[DFT (PBEsol)] ZrTe2, sheet: lowest zone-center optical phonon frequency (negative if imaginary) = 98.19 cm-1
[DFT-LDA] Mg5Pb in R32 (remark: doubtful): density of states N(E) averaged over approximately E_F ± 0.2 eV = 0.473 states/eV per atom
[DFT (PBEsol)] PtInTl in F-43m: B_0 = 86 GPa
[PET-OMat-S (machine-learned potential)] NbMo2CrN4 in P2/m: E_form = -0.6 eV per atom
[DFT (PBEsol)] Cu6FeGeS8 in F-43m, (001) plane strained biaxially by -2.4%, remaining dimensions unchanged: mean nearest-neighbour (NN) spacing = 2.191 Å, shortest Fe–X distance (X in the first shell) = 2.140 Å, distance from iron to the furthest atom in its first coordination sphere = 2.140 Å
[AM05] rocksalt SnSb: single-crystal elastic constant C44 = 16.93 GPa, VRH Poisson's ratio = 0.287, polycrystalline longitudinal sound velocity = 3.767 km/s, polycrystalline shear wave velocity = 2.059 km/s, θ_D from elastic constants = 223.5 K; vs observed: SnSb (rhombohedral, incommensurately modulated superlattice, R-3m): Debye temperature = 208 K (calorimetric, specific heat)
[GFN1-xTB (tight binding)] w-InN, +3% uniaxial deformation along [0001] (remark: without LO-TO splitting): ω_max(Γ) = 426 cm-1; vs observed: InN (F-43m): highest zone-centre phonon = 457 cm⁻¹ (film, Raman scattering)
[DFT (PBE)] ordered AlP0.25Sb0.75 in Pmm2, +2% equibiaxial strain in (001): strain energy E_s = 5.954 meV/atom, ⟨σ_∥⟩ (tension positive) = 1.683 GPa
[PET-OMat-S (machine-learned potential)] TiMoCSi in R3m: volume = 13 Å³/atom
[PET-MAD-S 1.6 (machine-learned potential)] wurtzite ZnS: single-crystal elastic constant C44 = 27.85 GPa, VRH Poisson's ratio = 0.309, polycrystalline longitudinal sound velocity = 5.385 km/s, polycrystalline shear wave velocity = 2.833 km/s, θ_D from elastic constants = 349.7 K; vs observed: C44 = 28 GPa (single crystal, ultrasonic), Poisson's ratio = 0.31 (single crystal); ZnS (F-43m): transverse speed of sound = 2.78 km/s (from the shear modulus and density); ZnS (phase not stated): Debye temperature = 336 K (from elastic constants extrapolated to 0 K); ZnS (sphalerite, F-43m): longitudinal speed of sound = 5.36 km/s
[r2SCAN meta-GGA] Mg2ZnO3 in C2/m: unit cell dimension a = 15.50 Å, unit cell dimension b = 2.988 Å, cell length c = 5.178 Å, D_calc = 4.761 g cm⁻³, mean nearest-neighbour (NN) spacing = 2.101 Å
[PET-OMat-S (machine-learned potential)] ordered Si0.5Ge0.125Sn0.375 in P2 (remark: without LO-TO splitting): ω_max(Γ) = 406 cm-1
[LDA+SOC] theta-TaN in P-6m2: density of states N(E) averaged over approximately E_F ± 0.2 eV = 0.027 states/eV per atom
[PET-MAD-S 1.6 (machine-learned potential)] ordered Ge0.875Si0.125 in Pmm2, -3% equibiaxial strain in (100): strain energy E_s = 18.19 meV/atom, ⟨σ_∥⟩ (tension positive) = -4.471 GPa
[DFT (PBE)] V10Pb3Si3 in P-62m: density of states N(E) averaged over approximately E_F ± 0.4 eV = 0.861 states/eV per atom
[WC+SOC] L12 PdCu3 in Pm-3m, -1% equibiaxial strain in (001): density of states N(E) averaged over approximately E_F ± 0.2 eV = 0.376 states/eV per atom
[DFT (PBE)] Sn3V2O8, 2D form, +1.2% in-plane biaxial strain: mean nearest-neighbour (NN) spacing = 1.823 Å, thickness d from the bottommost to the topmost atom = 4.914 Å, shortest O–X distance (X in the first shell) = 1.713 Å, distance from oxygen to the furthest atom in its first coordination sphere = 1.767 Å
[HSE06@PBE] BaSrZr2O6 in Cmmm: computed VBM–CBM gap = 5.1 eV
[PBE+D3(BJ)] W2S3Se in Pmm2, +1% uniaxial strain along [001] (remark: without LO-TO splitting): ω_max(Γ) = 428 cm-1
[DFT-LDA] Ba2N in R-3m: E_form = -0.9 eV per atom
[DFT (PBEsol)] CoPd3Cu2Sn6 in P-3m1, uniaxial ε_[0001] = -3%, ε_⊥ = 0 (remark: doubtful: the average over energy may be far from the value at the Fermi level itself, and can even change the other way): density of states N(E) averaged over approximately E_F ± 0.4 eV = 0.482 states/eV per atom
[mBJ] ilmenite-type MnSnO3 in R-3, +3% equibiaxial strain in (0001): computed VBM–CBM gap = 1.4 eV
[DFT (PBE)] Sc2InN3 in P-3m1: θ_D from elastic constants = 646.8 K
[r2SCAN meta-GGA] BaCuF4 in Cmc21, -3% uniaxial strain along [001] (remark: doubtful: this method may have relaxed the cell to another structure than the given one): volume = 14 Å³/atom; vs observed: unstrained BaCuF4 (Cmc21): volume = 14.46 Å³/atom (diffraction)